First-principles data

Q: What does r²SCAN give for TaRhGe [Pnma, orthorhombic]?
A: The pressure derivative of the highest mode frequency is 2.4 cm-1/GPa, the mode Grüneisen parameter γ(ω_max) is 1.97, the smallest Gruneisen parameter of phonon modes at 50 cm-1 and above is 1.66 and the bulk modulus is 235 GPa.

Q: What does r²SCAN give for ThCr2Si2-type SrCo2Si2 [I4/mmm, tetragonal]?
A: The pressure derivative of the highest mode frequency is 3.0 cm-1/GPa, the mode Grüneisen parameter γ(ω_max) is 0.53, the smallest Gruneisen parameter of phonon modes at 50 cm-1 and above is 0.15 and the bulk modulus is 70 GPa.

Q: What does r²SCAN give for PrCuIn [P-62m, hexagonal]?
A: The pressure derivative of the highest mode frequency is 5.0 cm-1/GPa, the mode Grüneisen parameter γ(ω_max) is 2.20, the smallest Gruneisen parameter of phonon modes at 50 cm-1 and above is 1.4 and the bulk modulus is 72 GPa.

Task: estimate the r²SCAN result for SrMg2Pt [Cmcm].
Answer: pressure derivative of the highest mode frequency 4.6 cm-1/GPa, mode Grüneisen parameter γ(ω_max) 0.72, smallest Gruneisen parameter of phonon modes at 50 cm-1 and above 0.49 and bulk modulus 43 GPa

Q: What does r²SCAN+rVV10 give for Cs2Te2 [Pbam, orthorhombic]?
A: The pressure derivative of the highest mode frequency is 3.3 cm-1/GPa, the mode Grüneisen parameter γ(ω_max) is 0.30, the smallest Gruneisen parameter of phonon modes at 50 cm-1 and above is 0.3 and the bulk modulus is 16 GPa.

Q: What does r²SCAN give for Li2PdF6 [P42/mnm, tetragonal]?
A: The pressure derivative of the highest mode frequency is 5.0 cm-1/GPa, the mode Grüneisen parameter γ(ω_max) is 0.43, the smallest Gruneisen parameter of phonon modes at 50 cm-1 and above is -0.3 and the bulk modulus is 57 GPa.

Q: What does r²SCAN give for BaZn2P2 [I4/mmm]?
A: The pressure derivative of the highest mode frequency is 5.2 cm-1/GPa, the mode Grüneisen parameter γ(ω_max) is 1.03, the smallest Gruneisen parameter of phonon modes at 50 cm-1 and above is 0.96 and the bulk modulus is 60 GPa.

Q: What does r²SCAN give for L12 TaRh3 [Pm-3m, cubic]?
A: The pressure derivative of the highest mode frequency is 1.9 cm-1/GPa, the mode Grüneisen parameter γ(ω_max) is 2.36, the smallest Gruneisen parameter of phonon modes at 50 cm-1 and above is 2.36 and the bulk modulus is 286 GPa.

Q: What does r²SCAN+rVV10 give for BiInS3 [P21/m]?
A: The pressure derivative of the highest mode frequency is 6.4 cm-1/GPa, the mode Grüneisen parameter γ(ω_max) is 0.78, the smallest Gruneisen parameter of phonon modes at 50 cm-1 and above is 0.27 and the bulk modulus is 38 GPa.

Task: estimate the r²SCAN result for AgGa3As2Se2 [P-4m2, tetragonal].
Answer: pressure derivative of the highest mode frequency 4.4 cm-1/GPa, mode Grüneisen parameter γ(ω_max) 1.01, smallest Gruneisen parameter of phonon modes at 50 cm-1 and above -0.6 and bulk modulus 64 GPa

Task: estimate the r²SCAN+rVV10 result for TaOI2 [C2/m].
Answer: pressure derivative of the highest mode frequency 18.9 cm-1/GPa, mode Grüneisen parameter γ(ω_max) 1.23, smallest Gruneisen parameter of phonon modes at 50 cm-1 and above -0.6 and bulk modulus 26 GPa

Task: estimate the r²SCAN result for orthorhombic perovskite CaIrO3.
Answer: pressure derivative of the highest mode frequency 6.3 cm-1/GPa, mode Grüneisen parameter γ(ω_max) 1.96, smallest Gruneisen parameter of phonon modes at 50 cm-1 and above 0.1 and bulk modulus 191 GPa
Experiment gives it a bulk modulus of 198 GPa (single crystal, single-crystal compression to 8 GPa).